| Crystal | Space group | Case | Method | Result | expt. |
|---|---|---|---|---|---|
| Cr<sub>3</sub>B<sub>4</sub> | No. 71 | +1% equibiaxial strain in (001) | DFT (PBE) | a 2.947 angstrom; lattice parameter b 2.967 angstrom; c lattice constant 12.95 angstrom; ρ 5.842 g/cm³; average nearest-neighbor distance ⟨d<sub>NN</sub>⟩ 1.929 angstrom; smallest first-neighbour distance of chromium 2.133 angstrom | Cr3B4 (Immm): a = 2.952, b = 2.986, c = 13.02 Å (diffraction, on the paper's own axes); unstrained Cr3B4 (orthorhombic, Immm): density = 5.76 g/cm³ |
| MgCd2ZnS4 | Pm | +1.2% biaxial strain in the (001) plane | DFT (PBEsol) | a 6.621 angstrom; lattice parameter b 4.046 angstrom; c lattice constant 6.867 angstrom; ρ 3.996 g/cm³; average nearest-neighbor distance ⟨d<sub>NN</sub>⟩ 2.416 angstrom; smallest first-neighbour distance of cadmium 2.500 angstrom | - |
| hexagonal WS<sub>2</sub> | - | - | rVV10 | a 3.214 angstrom; c lattice constant 12.48 angstrom; ρ 7.377 g/cm³; average nearest-neighbor distance ⟨d<sub>NN</sub>⟩ 2.440 angstrom; smallest first-neighbour distance of tungsten 2.440 angstrom; maximum first-shell bond length around tungsten 2.440 angstrom | a = 3.18 Å (tungstenite), density = 7.5 g/cm³ (C7) |
| AlRuLa<sub>2</sub>O<sub>6</sub> | No. 123 | pressurized to 9 GPa | DFT (PBEsol) | a 3.807 angstrom; c lattice constant 7.596 angstrom; ρ 7.569 g/cm³; average nearest-neighbor distance ⟨d<sub>NN</sub>⟩ 2.032 angstrom; smallest first-neighbour distance of aluminum 1.818 angstrom; maximum first-shell bond length around aluminum 1.904 angstrom | - |
| NaFeTi2F11 | C2/m | - | PBE+U | a 8.982 angstrom; lattice parameter b 6.633 angstrom; c lattice constant 7.491 angstrom; β (conventional cell) 115.5 ° | - |
| LiInS | No. 12 | pressurized to 4 GPa | DFT (r2SCAN) | a 6.384 angstrom; lattice parameter b 8.188 angstrom; c lattice constant 10.21 angstrom; ρ 3.833 g/cm³; average nearest-neighbor distance ⟨d<sub>NN</sub>⟩ 2.346 angstrom; S-site bond distance averaged over the first neighbor shell 2.294 angstrom | - |
| Pt<sub>2</sub>Co<sub>3</sub>Mn<sub>3</sub> | No. 115 | -0.5% uniaxial deformation along [001] | DFT (PBE) | a 3.699 angstrom; c lattice constant 7.590 angstrom; ρ 11.70 g/cm³; average nearest-neighbor distance ⟨d<sub>NN</sub>⟩ 2.601 angstrom; smallest first-neighbour distance of cobalt 2.594 angstrom; maximum first-shell bond length around cobalt 2.701 angstrom | - |
| Ge<sub>2</sub>SiN<sub>4</sub> | No. 9 | - | DFT (PBE) | a 6.789 angstrom; lattice parameter b 9.527 angstrom; c lattice constant 5.836 angstrom; ρ 4.955 g/cm³; average nearest-neighbor distance ⟨d<sub>NN</sub>⟩ 1.794 angstrom; β (conventional cell) 125.4 ° | - |